Simulation summary

## hexagonal Na2PbSnO4 (P-6m2)
SevenNet-l3i5 (machine-learned potential) results
lowest optical phonon at the zone centre (negative if imaginary): 55.49 cm⁻¹

## ScTaN2 (P63/mmc)
PET-MAD-S 1.6 (machine-learned potential) results
energy of formation: -1.91 eV per atom

## orthorhombic AgCr2Ga3O8 (Pmna)
r²SCAN results
largest spin moment on one atom: 2.920 μB

## 2H-MoS2 (P63/mmc), at 1 GPa
GFN1-xTB (tight binding) results
remark: doubtful: it relaxed to a cell whose proportions differ from the given one's by over 8%
elastic constant C33: 96.42 GPa
elastic constant C44: 8.31 GPa
expt.: MoS2 (P63/mmc) at ambient pressure: C33 = 52 GPa, C44 = 18.08 GPa (Raman interlayer shear modes)

## MgPb (P63/mmc)
GGA-PBE results
volume: 28.8 Å³ per atom

## monoclinic ordered W0.25Mo0.75O3 (Pm), +2.25% shear strain between [010] and [100]
rev-vdW-DF2 results
hole mass (harmonic mean over directions): 1.798 m_e
energy relative to the unstrained cell: 1.391 meV/atom
shear stress: 1.550 GPa

## MgZrHg6 (P-6m2)
PET-OMat-S (machine-learned potential) results
volume: 22.4 Å³ per atom

## orthorhombic ordered Sn0.5Ge0.5S (Pmn21)
rev-vdW-DF2 results
remark: doubtful
mean electron mass: 0.25 electron masses

## orthorhombic Co4HfNbSi4 (Cmmm)
GGA-PBEsol results
remark: doubtful: it includes the strain energy of another functional's geometry
energy of formation: -0.71 eV per atom

## ordered GaTe0.5Se0.5, 2D sheet, +4.5% uniaxial strain along a shortest lattice vector
HSE06 results
calculated smallest direct gap: 1.752 eV

## monoclinic Ce3ZrO8 (C2/c), +3.6% biaxial strain in the (010) plane, other dimensions held
GGA-PBEsol results
calculated smallest direct gap: 1.716 eV

## Al4PAs2Sb (R3m), +1% uniaxial strain along [0001], other dimensions held
MACE-MPA-0 (machine-learned potential) results
lowest optical phonon at the zone centre (negative if imaginary): 53.64 cm⁻¹

## 4H-ZnS (P63mc), started as P63mc
PBEsol+U results
remark: doubtful: it includes the strain energy of another functional's geometry
energy relative to the R3m structure: 0.29 meV/atom

## rhombohedral MgGeO3 (R32), +0.8% biaxial strain in the (11-20) plane
PBE+D3 results
calculated smallest direct gap: 2.951 eV
expt.: unstrained MgGeO3 (Pbca): optical gap = 5.68 eV (polycrystal, 295 K, diffuse reflectance)

## tetragonal Fe2Co3Ni3 (P4mm), -1.5% uniaxial strain along [110]
MEAM (force field) results
volume: 11.2 Å³ per atom

## orthorhombic Na2HgGeO4 (Pmm2), at 3 GPa
SevenNet-0+D3(BJ) (machine-learned potential) results
volume: 11.7 Å³ per atom